First-principles data

ordered Ga0.625Al0.375As0.25Sb0.75 in Pm, neutral vacant antimony site (VSb) (site 6 of 6), 32-atom cell, μ_i = μ_i(pure element) / GAM / formation energy 2.4 eV
cubic titanium carbide, gadolinium replacing titanium (GdTi), 1/16 substitution / DFT (PBEsol) / density of states within about 0.4 eV of the Fermi level 0.177 states/eV per atom / spin polarisation near the Fermi level 0.80 % / net spin moment of the cell 6.814 μB / largest spin moment on one atom 6.712 μB
NaTl2CrCl6 in P-3m1, (10-10)-oriented surface, 6.0 Å thick film / r²SCAN+SOC (remark: doubtful: it includes the strain energy of another functional's geometry) / surface energy 0.1 J/m²
BaYMnS4 in P21/m, potassium replacing barium (KBa), 1/4 substitution / HSE03 / net spin moment of the cell 15 μB / largest spin moment on one atom 3.581 μB
Ca4Zn2Al in R-3m, (10-11)-oriented surface, 8.7 Å thick film / r2SCAN meta-GGA / work function 2.5 eV
ilmenite-type calcium stannate, (11-20)-oriented surface, 8.3 Å thick film / BLYP (remark: doubtful: it includes the strain energy of another functional's geometry) / surface energy 1.0 J/m²
SrAg2Te2 in P-3m1, (10-11)-oriented surface, 7.1 Å thick film / DFT-LDA (remark: doubtful: it includes the strain energy of another functional's geometry) / surface energy 0.3 J/m²
CaIrPtSi2 in P4/nmm, (100)-oriented surface, 6.1 Å thick film / r2SCAN meta-GGA / work function 4.1 eV
RbKCdO2 in I4mm / HSE06 hybrid DFT / theoretical smallest direct gap 2.991 eV
Y2Sc2GaN5 in R-3m, neutral scandium interstitial (Sc_i), 30-atom cell, μ_i = μ_i(pure element) / r²SCAN+rVV10 (remark: doubtful: the cell, or its vacuum, may be too small for this result) / formation energy 1.6 eV
YAuCuSi2, film, in (100) orientation,, ≈10 Å thick, Au → Pd substitution at the outermost Au sites / r2SCAN meta-GGA / density of states within about 0.2 eV of the Fermi level 0.315 states/eV per atom
CaCo2Si2, film, in (100) orientation,, approximately 10 Å thick / r2SCAN meta-GGA / work function 4.1 eV
KCuH2 in C2/m / PBEsol+D3(BJ) (remark: doubtful: it includes the strain energy of another functional's geometry) / formation energy -0.2 eV per atom
Ti2NbZn3 in P4/mmm, (110)-oriented surface, 6.0 Å thick film / HSE06 hybrid DFT / density of states within about 0.2 eV of the Fermi level 0.851 states/eV per atom
ZnAl4O7 in C2/c, neutral Al vacancy (site 2 of 2), 48-atom cell / r²SCANh / theoretical widest gap near the Fermi level 2.670 eV / theoretical gap between filled and empty levels 2.224 eV / net spin moment of the cell 3 μB / largest spin moment on one atom 0.701 μB
Cu3Nb2O8 in P-1 / HISS (remark: not the ground state) / theoretical gap between filled and empty levels 3.840 eV / largest spin moment on one atom 0.792 μB; vs observed: ordered moment = 0.69 μB (triclinic, polar helicoidal magnetic phase, powder, for Cu, 1.6 K)
Tl2RuCl2Br4 in C2/m, (110)-oriented surface, 11.3 Å thick film / r2SCAN meta-GGA / surface energy 0.1 J/m²
FeCo2Pt in I-4m2, (100)-oriented surface, 5.4 Å thick film / BEEF-vdW (remark: doubtful: it includes the strain energy of another functional's geometry) / surface energy 2.3 J/m²
NbV2Ga2 in C2/m, (001)-oriented surface, 9.7 Å thick film / DFT (PBEsol) / surface energy 2.7 J/m²
TiNi4Au in F-43m, neutral vacant nickel site (VNi), 24-atom cell, μ_i = μ_i(pure element) / r²SCAN-L (remark: doubtful: it includes the strain energy of another functional's geometry) / formation energy 1.2 eV
ScBiFe2O6 in Amm2, neutral antisite scandium on the iron sublattice (ScFe), periodic cell with 30 atoms / r²SCAN+rVV10 (remark: not the ground state) / net spin moment of the cell 25 μB / largest spin moment on one atom 3.821 μB
WGeSi in Fmm2 / r²SCAN+rVV10 / volume 14 Å³ per atom
V4Ru3Co in P4/mmm / r2SCAN meta-GGA / lattice constant a 2.986 Å / lattice constant c 11.74 Å / density 8.976 g/cm³ / mean distance to the nearest neighbour 2.561 Å / shortest distance between two atoms 2.512 Å
Y2Sc2CSb2 in I4/mmm / HISS / density of states within about 0.4 eV of the Fermi level 0.597 states/eV per atom
BaPdSn in P213 / HISS / theoretical band gap 0.0 eV
InBiS in C2/m, ultrathin sheet, layer count 3 / r²SCAN+D3(BJ)+SOC / theoretical band gap 0.6 eV
V4W4Sn in Imm2 / r2SCAN meta-GGA / volume 15 Å³ per atom
BaSrCrO4 in P21/m, (010)-oriented surface, 11.5 Å thick film / r2SCAN meta-GGA / surface energy 0.6 J/m²
CdSnSCl2 in Cmcm / DFT-LDA / electron effective mass 0.42 electron masses
PdAg2GaF6 in P-1, (110)-oriented surface, 12.9 Å thick film / r2SCAN meta-GGA (remark: doubtful: the cells may differ in a second way, such as a distortion that only some of them made, so their differences needn't come from the stated change) / surface energy 0.5 J/m²
AlPTe2Se2 in P1 / DFT-LDA (remark: doubtful: it relaxed to a cell whose proportions differ from the given one's by over 8%) / hole mass (harmonic mean over directions) 0.332 m_e
Sr4HgPb2 in R-3m, (0001)-oriented surface, 9.2 Å thick film / HSE12 / theoretical band gap 0.5 eV